[r2SCAN+U fit to orders, Monte Carlo] CsCoO2 [Pna2_1, No. 33], transition: Néel: T_N from exchange constants fitted to spin-configuration energies = 682 K [experiment: CsCoO2 (Cmce): Néel temperature = 423.7 K (by muon-spin relaxation)]
[r2SCAN+U fit to orders, Monte Carlo] Mg4Co2GeO8 [I4/mmm, No. 139], transition: Néel: T_N from exchange constants fitted to spin-configuration energies = 208 K
[r2SCAN+U fit to orders, Monte Carlo] Fe2O3 [P4_2/m, No. 84], transition: Néel: T_N from exchange constants fitted to spin-configuration energies = 579 K [experiment: Fe2O3 (hematite (α), R-3c): Néel temperature = 950 K]
[r2SCAN+U fit to orders, Monte Carlo] alpha-PbO2-type MnF2: T_N from exchange constants fitted to spin-configuration energies = 60 K [experiment: MnF2 (bc tetragonal): Néel temperature = 67 K]